Computed values

Ca2ZnN2 (I4/mmm); r2SCAN; calculated min. direct gap: 1.374 eV [expt.: smallest direct gap = 1.9 eV (crystalline Ca2ZnN2, powder)]
ordered InP0.25As0.25Sb0.5 (#160); PBE; ΔHf: -0.14 eV per atom
IrCo2Al (#123); PBEsol; ΔHf: -0.22 eV per atom
ordered CdS0.6Se0.4 (#160); PET-MAD-S 1.6 (machine-learned potential); cell volume per atom: 26.7 A^3/atom
ordered Ba2NCl0.2Br0.8 (#166), +2.25% uniaxial strain along [11-20]; PET-OMAD-S (machine-learned potential); cell volume per atom: 28.4 A^3/atom
ordered Sc0.25Ga0.25Al0.5N (#156), -1.5% biaxial strain in the (0001) plane; PBE; electron band mass: 1.03 mₑ
ordered Ba0.5Sr0.5Ga4 (#12), +2% uniaxial strain along [100]; PET-MAD-S 1.6 (machine-learned potential); cell volume per atom: 21.8 A^3/atom
RuCoSi4 (#166), at 6 GPa; PET-OMat-S (machine-learned potential); cell volume per atom: 13.6 A^3/atom
HfTi3TaN5 (#160); revPBE; density of states within about 0.2 eV of the Fermi energy: 0.403 states/eV per atom
spinel MgV2O4 (#227); HSE06 (remark: not the ground state); largest local spin magnetic moment μ_spin: 1.534 μ_B [expt.: ordered moment = 0.47 μB (for V, the component along c, at a low temperature, by neutron diffraction, on a single crystal)]
CdZn3SO3 (#6), +1.5% biaxial strain in the (001) plane; PET-OMat-S (machine-learned potential) (remark: without LO-TO splitting); highest phonon wavenumber at q = 0 (without LO–TO splitting): 506 cm⁻¹
Ag (#225), at 1.5 GPa; PBEsol; cell volume per atom: 16.4 A^3/atom [expt.: Ag (Fm-3m) at ambient pressure: volume = 16.87 Å³/atom (diffraction)]